{"formula": "CaFe3O5", "sg": "Cmcm", "xc": "r2SCAN+U shifted to the HSE06 gap", "zero-frequency electronic refractive index": 2.31, "optical permittivity ε_opt": 5.32, "refractive index at a wavelength of 589 nm": 2.55, "birefringence in the long-wavelength limit": 0.070, "birefringence value (Δn) at λ = 589 nm": 0.336, "energy at which direct absorption first reaches 1 per micrometre [eV]": 1.93}
{"formula": "Al2Te4O11", "sg": "P2_1/c, #14", "xc": "r2SCAN shifted to the HSE06 gap", "zero-frequency electronic refractive index": 1.97, "optical permittivity ε_opt": 3.89, "refractive index at a wavelength of 589 nm": 2.03, "birefringence in the long-wavelength limit": 0.070, "birefringence value (Δn) at λ = 589 nm": 0.082, "Abbe number V_d": 25}
{"formula": "C18H26N6O10", "sg": "P-1, #2", "xc": "r2SCAN+rVV10 shifted to the HSE06 gap", "zero-frequency electronic refractive index": 1.68, "optical permittivity ε_opt": 2.83, "refractive index at a wavelength of 589 nm": 1.71, "birefringence in the long-wavelength limit": 0.265, "birefringence value (Δn) at λ = 589 nm": 0.292, "Abbe number V_d": 36}
{"formula": "C8H5BrN2S", "sg": "P-1, #2", "xc": "r2SCAN+rVV10 shifted to the HSE06 gap", "zero-frequency electronic refractive index": 1.98, "optical permittivity ε_opt": 3.93, "refractive index at a wavelength of 589 nm": 2.09, "birefringence in the long-wavelength limit": 0.709, "birefringence value (Δn) at λ = 589 nm": 0.885, "Abbe number V_d": 10}
{"formula": "CuNd2CsSe4", "sg": "Cmcm, #63", "xc": "r2SCAN+rVV10 shifted to the HSE06 gap", "zero-frequency electronic refractive index": 2.53, "optical permittivity ε_opt": 6.41, "refractive index at a wavelength of 589 nm": 2.75, "birefringence in the long-wavelength limit": 0.134, "birefringence value (Δn) at λ = 589 nm": 0.243, "energy at which direct absorption first reaches 1 per micrometre [eV]": 2.79}
{"formula": "PtPdTi2Ge2", "sg": "Pm, #6", "xc": "r2SCAN shifted to the HSE06 gap", "zero-frequency electronic refractive index": 4.21, "optical permittivity ε_opt": 17.7, "refractive index at a wavelength of 589 nm": 6.46, "birefringence in the long-wavelength limit": 0.004, "birefringence value (Δn) at λ = 589 nm": 0.037, "energy at which direct absorption first reaches 1 per micrometre [eV]": 1.82}
{"formula": "YKTe2", "sg": "R-3m, #166", "xc": "r2SCAN shifted to the HSE06 gap with spin–orbit coupling", "zero-frequency electronic refractive index": 2.45, "optical permittivity ε_opt": 6.01, "refractive index at a wavelength of 589 nm": 2.73, "birefringence in the long-wavelength limit": 0.159, "birefringence value (Δn) at λ = 589 nm": 0.283, "energy at which direct absorption first reaches 1 per micrometre [eV]": 2.73}
{"formula": "TlCd3(CO3)4", "sg": "R32", "xc": "r2SCAN shifted to the HSE06 gap", "zero-frequency electronic refractive index": 2.19, "optical permittivity ε_opt": 4.81, "refractive index at a wavelength of 589 nm": 1.87, "birefringence in the long-wavelength limit": 0.386, "birefringence value (Δn) at λ = 589 nm": 0.193, "energy at which direct absorption first reaches 1 per micrometre [eV]": 1.22}
{"formula": "NpLi2K2S4", "sg": "C2/m, #12", "xc": "r2SCAN shifted to the HSE06 gap", "zero-frequency electronic refractive index": 2.06, "optical permittivity ε_opt": 4.24, "refractive index at a wavelength of 589 nm": 2.16, "birefringence in the long-wavelength limit": 0.160, "birefringence value (Δn) at λ = 589 nm": 0.229, "energy at which direct absorption first reaches 1 per micrometre [eV]": 2.86}
{"formula": "SnSrSeS", "sg": "Pmm2, #25", "xc": "r2SCAN+rVV10 shifted to the HSE06 gap", "zero-frequency electronic refractive index": 3.40, "optical permittivity ε_opt": 11.5, "refractive index at a wavelength of 589 nm": 3.61, "birefringence in the long-wavelength limit": 0.872, "birefringence value (Δn) at λ = 589 nm": 1.397, "energy at which direct absorption first reaches 1 per micrometre [eV]": 0.63}
{"formula": "CuCs2F4", "sg": "I4/mmm, #139", "xc": "r2SCAN shifted to the HSE06 gap", "zero-frequency electronic refractive index": 1.42, "optical permittivity ε_opt": 2.02, "refractive index at a wavelength of 589 nm": 1.43, "birefringence in the long-wavelength limit": 0.020, "birefringence value (Δn) at λ = 589 nm": 0.022, "Abbe number V_d": 83}
{"formula": "Tl2ScSbTe4", "sg": "P2/m", "xc": "r2SCAN+rVV10 shifted to the HSE06 gap", "zero-frequency electronic refractive index": 4.00, "optical permittivity ε_opt": 16.0, "refractive index at a wavelength of 589 nm": 5.83, "birefringence in the long-wavelength limit": 0.154, "birefringence value (Δn) at λ = 589 nm": 0.631, "energy at which direct absorption first reaches 1 per micrometre [eV]": 1.57}
{"formula": "ScCdAgCl6", "sg": "P-31c, #163", "xc": "r2SCAN+rVV10 shifted to the HSE06 gap", "zero-frequency electronic refractive index": 1.89, "optical permittivity ε_opt": 3.59, "refractive index at a wavelength of 589 nm": 1.94, "birefringence in the long-wavelength limit": 0.017, "birefringence value (Δn) at λ = 589 nm": 0.017, "Abbe number V_d": 28}
{"formula": "VMnLiO4", "sg": "Cmcm, #63", "xc": "r2SCAN+U shifted to the HSE06 gap", "zero-frequency electronic refractive index": 2.09, "optical permittivity ε_opt": 4.37, "refractive index at a wavelength of 589 nm": 2.18, "birefringence in the long-wavelength limit": 0.073, "birefringence value (Δn) at λ = 589 nm": 0.098, "Abbe number V_d": 16}
{"formula": "AlYO3", "sg": "Pmc2_1, #26", "xc": "r2SCAN shifted to the HSE06 gap", "zero-frequency electronic refractive index": 1.87, "optical permittivity ε_opt": 3.50, "refractive index at a wavelength of 589 nm": 1.90, "birefringence in the long-wavelength limit": 0.022, "birefringence value (Δn) at λ = 589 nm": 0.023, "Abbe number V_d": 55, "measured": "AlYO3 (Pnma): size of the birefringence 0.017 (single crystal, at 589 nm); AlYO3 (orthorhombic distorted perovskite (Pbnm), Pnma): electronic permittivity 3.625 (single crystal, along b, 300 K, spectroscopic ellipsometry); AlYO3 (orthorhombic, Pnma): refractive index 1.938 (single crystal, at 589 nm, birefringent)"}
{"formula": "C8H16CuN8Pt", "sg": "P-1, #2", "xc": "r2SCAN+rVV10 shifted to the HSE06 gap", "zero-frequency electronic refractive index": 1.69, "optical permittivity ε_opt": 2.86, "refractive index at a wavelength of 589 nm": 1.71, "birefringence in the long-wavelength limit": 0.154, "birefringence value (Δn) at λ = 589 nm": 0.161, "Abbe number V_d": 43}
{"formula": "NaMoCl6", "sg": "P42/m", "xc": "r2SCAN+U+rVV10 shifted to the HSE06 gap", "zero-frequency electronic refractive index": 2.22, "optical permittivity ε_opt": 4.91, "refractive index at a wavelength of 589 nm": 3.10, "birefringence in the long-wavelength limit": 0.029, "birefringence value (Δn) at λ = 589 nm": 0.320, "energy at which direct absorption first reaches 1 per micrometre [eV]": 1.57}
{"formula": "TlLiFr2Br6", "sg": "Fm-3m, #225", "xc": "r2SCAN+rVV10 shifted to the HSE06 gap", "zero-frequency electronic refractive index": 2.02, "optical permittivity ε_opt": 4.07, "refractive index at a wavelength of 589 nm": 2.24, "energy at which direct absorption first reaches 1 per micrometre [eV]": 1.89, "computed E_onset − E_g [eV]": 0.28, "energy at which direct absorption first reaches 10 per micrometre [eV]": 2.73}
{"formula": "CdPbLi2Br6", "sg": "R3, #146", "xc": "r2SCAN+rVV10 shifted to the HSE06 gap", "zero-frequency electronic refractive index": 2.04, "optical permittivity ε_opt": 4.17, "refractive index at a wavelength of 589 nm": 2.12, "birefringence in the long-wavelength limit": 0.031, "birefringence value (Δn) at λ = 589 nm": 0.035, "Abbe number V_d": 19}
{"formula": "CsNpAs2O8", "sg": "P-3, #147", "xc": "r2SCAN shifted to the HSE06 gap", "zero-frequency electronic refractive index": 1.73, "optical permittivity ε_opt": 3.00, "refractive index at a wavelength of 589 nm": 1.77, "birefringence in the long-wavelength limit": 0.042, "birefringence value (Δn) at λ = 589 nm": 0.042, "Abbe number V_d": 27}
{"formula": "C10H15NO3", "sg": "P2_1, #4", "xc": "r2SCAN+rVV10 shifted to the HSE06 gap", "zero-frequency electronic refractive index": 1.64, "optical permittivity ε_opt": 2.69, "refractive index at a wavelength of 589 nm": 1.66, "birefringence in the long-wavelength limit": 0.076, "birefringence value (Δn) at λ = 589 nm": 0.082, "Abbe number V_d": 61}
{"formula": "Hg6Si2O7", "sg": "C2/m", "xc": "r2SCAN shifted to the HSE06 gap", "zero-frequency electronic refractive index": 2.28, "optical permittivity ε_opt": 5.19, "refractive index at a wavelength of 589 nm": 2.43, "birefringence in the long-wavelength limit": 0.403, "birefringence value (Δn) at λ = 589 nm": 0.473, "energy at which direct absorption first reaches 1 per micrometre [eV]": 2.78, "measured": "refractive index 2.58 (at 589 nm, greatest principal value)"}
{"formula": "K3La2ScS6", "sg": "C2/m", "xc": "r2SCAN+rVV10 shifted to the HSE06 gap", "zero-frequency electronic refractive index": 2.18, "optical permittivity ε_opt": 4.74, "refractive index at a wavelength of 589 nm": 2.29, "birefringence in the long-wavelength limit": 0.123, "birefringence value (Δn) at λ = 589 nm": 0.157, "Abbe number V_d": 13}
{"formula": "Ca2As2O7", "sg": "P-1, #2", "xc": "r2SCAN shifted to the HSE06 gap", "zero-frequency electronic refractive index": 1.75, "optical permittivity ε_opt": 3.06, "refractive index at a wavelength of 589 nm": 1.77, "birefringence in the long-wavelength limit": 0.030, "birefringence value (Δn) at λ = 589 nm": 0.033, "Abbe number V_d": 54}
{"formula": "NpGaK2Cl6", "sg": "R3, #146", "xc": "r2SCAN+rVV10 shifted to the HSE06 gap", "zero-frequency electronic refractive index": 1.70, "optical permittivity ε_opt": 2.87, "refractive index at a wavelength of 589 nm": 1.73, "birefringence in the long-wavelength limit": 0.003, "birefringence value (Δn) at λ = 589 nm": 0.006, "Abbe number V_d": 31}
{"formula": "ReYbN3", "sg": "C2/c, #15", "xc": "r2SCAN shifted to the HSE06 gap", "zero-frequency electronic refractive index": 4.32, "optical permittivity ε_opt": 18.7, "refractive index at a wavelength of 589 nm": 2.31, "birefringence in the long-wavelength limit": 0.185, "birefringence value (Δn) at λ = 589 nm": 0.672, "energy at which direct absorption first reaches 1 per micrometre [eV]": 0.81}
{"formula": "Ho2Au5F21", "sg": "P-1", "xc": "r2SCAN shifted to the HSE06 gap", "zero-frequency electronic refractive index": 1.67, "optical permittivity ε_opt": 2.79, "refractive index at a wavelength of 589 nm": 1.69, "birefringence in the long-wavelength limit": 0.073, "birefringence value (Δn) at λ = 589 nm": 0.079, "Abbe number V_d": 37}
{"formula": "LaLiRb2Br6", "sg": "P2_1/c, #14", "xc": "r2SCAN+rVV10 shifted to the HSE06 gap", "zero-frequency electronic refractive index": 1.75, "optical permittivity ε_opt": 3.06, "refractive index at a wavelength of 589 nm": 1.78, "birefringence in the long-wavelength limit": 0.005, "birefringence value (Δn) at λ = 589 nm": 0.006, "Abbe number V_d": 35}
{"formula": "YScCS", "sg": "P63mc", "xc": "r2SCAN shifted to the HSE06 gap", "zero-frequency electronic refractive index": 3.31, "optical permittivity ε_opt": 10.9, "refractive index at a wavelength of 589 nm": 3.44, "birefringence in the long-wavelength limit": 0.297, "birefringence value (Δn) at λ = 589 nm": 0.315, "energy at which direct absorption first reaches 1 per micrometre [eV]": 1.18}
{"formula": "Al12SrO19", "sg": "P6_3mc, #186", "xc": "r2SCAN shifted to the HSE06 gap", "zero-frequency electronic refractive index": 1.71, "optical permittivity ε_opt": 2.93, "refractive index at a wavelength of 589 nm": 1.73, "birefringence in the long-wavelength limit": 0.007, "birefringence value (Δn) at λ = 589 nm": 0.007, "Abbe number V_d": 81, "measured": "Al12SrO19 (P63/mmc): refractive index 1.702 (at 589 nm, in the basal plane)"}
{"formula": "YPS4", "sg": "I4_1/acd, #142", "xc": "r2SCAN shifted to the HSE06 gap", "zero-frequency electronic refractive index": 2.35, "optical permittivity ε_opt": 5.54, "refractive index at a wavelength of 589 nm": 2.46, "birefringence in the long-wavelength limit": 0.049, "birefringence value (Δn) at λ = 589 nm": 0.056, "Abbe number V_d": 16}
{"formula": "Bi2LaO4At", "sg": "P4/mmm, #123", "xc": "r2SCAN shifted to the HSE06 gap with spin–orbit coupling", "zero-frequency electronic refractive index": 2.94, "optical permittivity ε_opt": 8.64, "refractive index at a wavelength of 589 nm": 2.74, "birefringence in the long-wavelength limit": 0.520, "birefringence value (Δn) at λ = 589 nm": 0.035, "energy at which direct absorption first reaches 1 per micrometre [eV]": 0.62}